DFT results

DFT (PBE) predicts that ordered Ga0.75Al0.25As (Amm2, no. 38) (at p = 6 GPa) has a lattice parameter a of 3.973 angstrom, a b-axis length of 7.938 angstrom, a cell parameter along the c axis of 11.21 angstrom, a density of 5.036 g/cm3, a nearest-neighbor distance averaged over all atoms of 2.426 angstrom and a distance from aluminum to the closest atom in its first coordination shell of 2.420 angstrom.
DFT (PBEsol) gives ordered Na0.5Li0.5TaO3 (R32, no. 155) a V/N of 11.3 A^3/atom.
r2SCAN meta-GGA predicts that PbSi2Ge3 (Cm) (on the lattice of SnSi2Ge3) (remark: doubtful: the gap is so narrow that the bands may be crossed or inverted) has a calculated lowest direct bandgap of 0.126 eV.
vdW-DF2 gives Ba2MoO6Ti (Fm-3m, no. 225) a V/N of 14.1 A^3/atom.
HSE06@PBE gives a sheet of WSe2 an E_vac − E_CBM of 3.20 eV.
DFT (PBEsol) predicts that FeNiPt2 (P4/mmm, no. 123) (under biaxial strain of +1% in the (110) plane) has a magnetization M of 1.20 μB/atom.
r2SCAN meta-GGA predicts that AgF4LiNi (P4122, no. 91) has a magnetization M of 0.29 μB/atom.
AM05 gives Co3Cu2 (C2/m, no. 12) (under biaxial strain of +0.8% in the (100) plane) an electronic density of states near the Fermi level (within about 0.2 eV) of 1.088 states/eV per atom, a spin polarization near EF of -68.53 %, a maximum spin magnetic moment on a single atom of 1.548 Bohr magnetons, a strain energy of 1.083 meV per atom and an average in-plane stress (tensile positive) of 1.966 GPa.
DFT (PBE) gives Ga2AlBN4 (Cm) (at 6 GPa) a calculated lowest direct bandgap of 1.867 eV.
DFT-LDA predicts that ordered Mg0.25Zn0.75O (Cc, no. 9) (remark: doubtful: it includes the strain energy of another functional's geometry) has a formation energy of -2.00 eV per atom.
DFT (PBEsol) gives AuIrLi (Imma, no. 74) a V/N of 17.2 A^3/atom.
HSE06 hybrid DFT gives GaIn2N3 (P3m1, no. 156) a calculated lowest direct bandgap of 0.664 eV.
DFT-LDA predicts that GeC (P3m1) has a compression modulus of 198 GPa.
DFT (PBE) predicts that C2SiW (P3m1, no. 156) (+2.25% shear deformation between [11-20] and [0001]) has an electronic density of states near the Fermi level (within about 0.4 eV) of 0.325 states/eV per atom.
DFT (PBE) gives Hf3NbO8 (I-42m, no. 121) (uniaxial strain ∥ [001]: -0.5%) an avg. transverse strain εT of 0.052 %.
PBE+D3(BJ) predicts that SeTeW (P63mc, no. 186) (under biaxial strain of +0.75% in the (0001) plane) has a lattice parameter a of 3.413 angstrom, a cell parameter along the c axis of 13.20 angstrom, a density of 9.742 g/cm3, a nearest-neighbor distance averaged over all atoms of 2.607 angstrom, a distance from tungsten to the closest atom in its first coordination shell of 2.551 angstrom and a longest W–neighbour distance in the first coordination sphere of 2.720 angstrom.
vdW-DF2 gives hcp Hf (P63/mmc) a minimum optical phonon frequency ω_min at the Γ point (imaginary modes negative) of 75.09 cm⁻¹.
DFT (PBEsol) gives K2BaMgP2O8 (P-3m1) (-1.5% biaxial strain in the (0001) plane) a calculated electronic band gap of 5.57 eV.
PET-MAD-S 1.6+D3(BJ) (machine-learned potential) gives Se3Cl2 (P21/c) (-1.2% uniaxial strain along [100]) a strain energy of 0.285 meV per atom and a uniaxial stress (+ tensile, − compressive) of -0.294 GPa.
DFT (PBEsol) predicts that CoNi3 (R-3m, no. 166) (+3% biaxial strain parallel to (0001), zero out-of-plane strain) has a magnetization M of 0.90 μB/atom. Experiment gives unstrained CoNi3 (Fm-3m) a saturation moment per atom of 0.9 μB (extrapolated to 0 K and infinite field, magnetic induction).
PBE+D3(BJ) gives ordered Hg0.5Zn0.5Se (R3m, no. 160) (remark: doubtful) an elastic stiffness constant C44 of 16.01 GPa, a Poisson's ratio (Hill) of 0.355, an isotropic aggregate VP of 3.396 km/s, a polycrystalline transverse sound velocity of 1.609 km/s and a Debye temperature from elastic constants of 181.6 K.
DFT (PBEsol) predicts that TiBiLa2O6 (R3) has an electron effective mass m* of 4.70 mₑ.
PBE+D3 predicts that N2SiZn (R3m, no. 160) has an electron effective mass m* of 0.24 mₑ.
DFT-LDA gives 3C-AlN a formation energy of -1.90 eV per atom. In the lab, AlN (hexagonal, P63mc) shows a formation enthalpy of -318.6 kJ/mol.
DFT (PBE) gives TaSiC2 (P-4m2) a density of 7.711 g/cm3, a nearest-neighbor distance averaged over all atoms of 1.980 angstrom, a lattice parameter a of 3.235 angstrom, a cell parameter along the c axis of 4.795 angstrom and a mean distance between the tantalum site and the 4 closest atoms of 2.087 angstrom.
MACE-MPA-0 (machine-learned potential) predicts that Mg2Ni (Fm-3m, no. 225) has a V/N of 19.6 A^3/atom. In the lab, Mg2Ni (P6222) shows a volume of 17.17 Å³/atom (diffraction).
HSE06@PBE predicts that a sheet of AgBiCl4 (+4% uniaxial strain along a shortest lattice vector, other dimensions held) has a calculated lowest direct bandgap of 2.936 eV.
DFT-LDA predicts that CoCu4 (R-3m) has a magnetization M of 0.29 μB/atom.
r2SCAN meta-GGA gives CSi2 (P3m1, no. 156) a formation energy of 0.54 eV per atom.
PBE+U predicts that KCuVO3 (C2/c) has a lattice parameter a of 6.078 angstrom, a b-axis length of 12.27 angstrom, a cell parameter along the c axis of 5.464 angstrom and an interaxial angle β in the conventional cell of 103.4 degrees.
PET-MAD-S 1.6+D3(BJ) (machine-learned potential) gives ordered Y3Sc0.5Al0.5N4 (C2/m, no. 12) (under biaxial strain of -0.5% in the (001) plane) a V/N of 13.3 A^3/atom.
vdW-DF-cx gives HfOs (Pm-3m, no. 221) an electronic density of states near the Fermi level (within about 0.2 eV) of 0.145 states/eV per atom.